Simulation summary

| Crystal | Space group | Case | Method | Remark | Result | lab value |
|---|---|---|---|---|---|---|
| Zn2TiMg | - | (110)-oriented slab, about 9 Å thick | DFT-LDA | - | theoretical energy band gap 0.00 eV | - |
| monoclinic Al4NAsBiSb | Pm | - | PET-OMAD-S (machine-learned potential) | - | B0 55 GPa | - |
| WMoSeTe3 | Pmn21 | sheet, 2 layers | HSE06 hybrid DFT | - | theoretical minimum direct band gap 1.259 eV | - |
| monoclinic Zn4Au2Sc3 | C2/m | - | LDA (VWN) | - | theoretical energy band gap 0.00 eV | - |
| monoclinic Pb3S2Se | P21/m | - | GGA-PBEsol | - | G_VRH 31.83 GPa; polycrystalline Young's modulus (Hill) 80.64 GPa; polycrystalline Poisson's ratio ν (Hill average) 0.267; polycrystalline P-wave velocity 3.546 km s⁻¹; isotropic aggregate VS 2.000 km s⁻¹ | - |
| orthorhombic CoY3 | Pnma | (001) slab, 6.2 Å film | BEEF-vdW | doubtful: it includes the strain energy of another functional's geometry | surface energy σ 1.12 J m-2 | - |
| hexagonal AuHf4GeN2 | P-6m2 | - | DFT-LDA | doubtful: it includes the strain energy of another functional's geometry | enthalpy of formation -1.47 eV atom⁻¹ | - |
| hexagonal Zr4AsN2S | P-6m2 | neutral Zr vacancy (site 1 of 2), 32-atom cell, from the pure elements | r²SCAN+SOC | doubtful: it includes the strain energy of another functional's geometry | formation energy 1.89 eV | - |
| scheelite lutetium orthovanadate | - | Dy-on-Lu substitution, 12.5% Dy | GGA-PBEsol | - | net spin magnetization integrated over the cell 5 μ_B; maximum spin magnetic moment on a single atom 4.873 μ_B | - |
| triclinic Sn4Ge4SeSTe6 | P-1 | - | N12 | - | volume 27.4 Å³/atom | - |
| orthorhombic CuBiBaS3 | Cmcm | - | r2SCAN meta-GGA | - | E_onset (α = 10 μm⁻¹) 2.298 eV; R at 589 nm 31.62 %; real part of the complex refractive index at 589 nm 3.548; imaginary part of the refractive index at 589 nm 0.264; real part of the complex refractive index at 193 nm 1.463; imaginary part of the refractive index at 193 nm 1.927 | - |
| orthorhombic AgPd14Rh | Amm2 | neutral Rh on the Pd site (site 3 of 7), 48-atom cell | r²SCAN+D3(BJ) | - | near-Fermi-level density of states (DOS, window half-width ≈ 0.4 eV) 1.240 states/eV per atom; spin polarisation in the vicinity of the Fermi level -36.40 %; net spin magnetization integrated over the cell 21.55 μ_B; maximum spin magnetic moment on a single atom 1.439 μ_B | - |
| tetragonal Rh2WMg | P4/mmm | - | PET-OMat-S (machine-learned potential) | - | elastic modulus C44 112.8 GPa; polycrystalline Poisson's ratio ν (Hill average) 0.271; polycrystalline P-wave velocity 5.000 km s⁻¹; isotropic aggregate VS 2.801 km s⁻¹; elastic-constant Debye temperature TD 375.6 K | - |
| CdI2-type zirconium ditelluride | - | - | TM | - | near-Fermi-level density of states (DOS, window half-width ≈ 0.4 eV) 0.291 states/eV per atom | - |
| Ir3Zn2Ga | Cmmm | (010) surface, 19.1 Å film | DFT-LDA | - | vacuum work function 5.24 eV | - |
| rhombohedral uranyl chloride | R-3m | - | rVV10 | - | volume 19.8 Å³/atom | UO2Cl2 (Pnma): volume 20.99 Å³/atom (diffraction) |